Computed values

ordered Hf₀.₂₅Zr₀.₅Ti₀.₂₅O₂ in C222, no. 21, -1.6% [001] uniaxial strain
functional: DFT-PBE
theoretical smallest direct gap: 3.074 eV

ordered Hf₀.₅Ti₀.₅O₂ in P4̄m2, no. 115
functional: DFT-PBEsol
theoretical band gap: 2.4 eV
expt.: Hf0.5Ti0.5O2 (orthorhombic, Pbcn): optical gap 3.42 eV (nanostructure, nanocrystalline sputtered film, allowed indirect transition, optical transmission)

barium lead tin oxide Ba₂PbSnO₆ in P4/mmm, no. 123
functional: DFT-PBE
volume: 16 Å³/atom

Ag-Cu-In compound AgCuIn in P3m1, no. 156
functional: DFT-PBEsol
density: 9.310 g/cm³
mean distance to the nearest neighbour: 2.688 Å
lattice constant a: 2.999 Å
lattice constant c: 6.555 Å
mean distance from the In site to its 12 nearest neighbours: 2.926 Å

Co-Ru compound CoRu in P6₃/mmc, no. 194
functional: BLYP
formation energy: 0.2 eV/atom

ordered InAs₀.₇₅P₀.₂₅ in P4̄3m, no. 215, +1.5% [001] uniaxial strain
functional: DFT-PBE
theoretical band gap: 0.0 eV

yttrium orthoaluminate (YAlO₃) in I4/mcm, no. 140
functional: TPSS
volume: 10 Å³/atom
expt.: YAlO3 (P63/mmc): volume 12.34 Å³/atom (diffraction)

B₂NP in Cmm2, no. 35
functional: PBE+D3(BJ)
electron effective mass: 0.43 m_e

ordered BaZr₀.₅Ti₀.₅O₃ in Fm3̄m, no. 225, +1.5% isotropic strain within the (001) plane
functional: DFT-PBE
volume: 14 Å³/atom

Li2PdIn in F-43m
functional: rSCAN
density of states within about 0.2 eV of the Fermi level: 0.349 states/eV per atom
mean Fermi velocity: 9.402 10⁵ m/s

nickel chromium selenide NiCr₂Se₄ in Fd3̄m, no. 227, -1.5% [001] uniaxial strain
functional: MACE-MPA-0 (machine-learned potential)
volume: 19 Å³/atom

lead iron niobium oxide Pb₂FeNbO₆ in P4/mmm, no. 123, +1.6% isotropic strain within the (001) plane
functional: MACE-MPA-0 (machine-learned potential)
energy relative to the unstrained cell: 5.891 meV/atom
mean in-plane stress, positive in tension: 4.297 GPa

SiO2 in P6222
functional: rev-vdW-DF2
transverse speed of sound in a polycrystal: 4.499 km/s
elastic Debye temperature: 626.3 K
expt.: transverse speed of sound 4.015 km/s (β-quartz, single crystal, 1000 K, Hill average from single-crystal constants, resonance); SiO2 (α, P3121): Debye temperature 572 K (calorimetric, from low-temperature specific heat)

lead bromide (PbBr₂) in R3̄m, no. 166
functional: DFT (LDA)
electron effective mass: 0.42 m_e

ThTe₂I₂, two-dimensional crystal
functional: PET-OMat-S (machine-learned potential)
remark: without LO-TO splitting
highest zone-center phonon: 208 cm-1

bismuth phosphate (BiPO₄) in Cmcm, no. 63, pressure: 3 GPa
functional: DFT-PBEsol
longest distance from P to its first shell of neighbours: 1.552 Å
change in volume: -3.079 %

titanium tantalum carbide TiTaC₂ in C2/m, no. 12, +1.5% [001] uniaxial strain
functional: DFT-r2SCAN
volume: 11 Å³/atom

cuprite cuprous oxide
functional: PET-OMat-S (machine-learned potential)
volume: 13 Å³/atom
expt.: volume 12.97 Å³/atom (diffraction)

copper gallium oxide (CuGaO₂) in R3m, no. 160
functional: PBE+D3(BJ)
density of states within about 0.2 eV of the Fermi level: 0.345 states/eV per atom
mean Fermi velocity: 1.853 10⁵ m/s

GeHfO₃ in Amm2, no. 38
functional: GW (G0W0@PBE)
theoretical band gap: 3.6 eV

AgInAsI in R3m, no. 160
functional: DFT (LDA)
lattice constant a: 4.312 Å
lattice constant c: 22.19 Å
density: 5.920 g/cm³
mean distance to the nearest neighbour: 2.584 Å
shortest distance from As to its first shell of neighbours: 2.476 Å
longest distance from As to its first shell of neighbours: 2.591 Å

Zn2PBr, sheet, -1.5% uniaxial strain along a shortest lattice vector
functional: PBEsol+D3
remark: doubtful
electron affinity: 3.8 eV

ordered In₀.₅Al₀.₅N in Pmc2₁, no. 26, +2.4% isotropic strain within the (001) plane
functional: DFT (LDA)
volume: 13 Å³/atom

ruthenium zirconium titanium nitride RuZrTiN₃ in P3m1, no. 156
functional: SevenNet-0 (machine-learned potential)
elastic constant C11: -269.9 GPa
elastic constant C12: 801.6 GPa
elastic constant C13: 221.1 GPa
elastic constant C33: 241.8 GPa
elastic constant C44: -12.36 GPa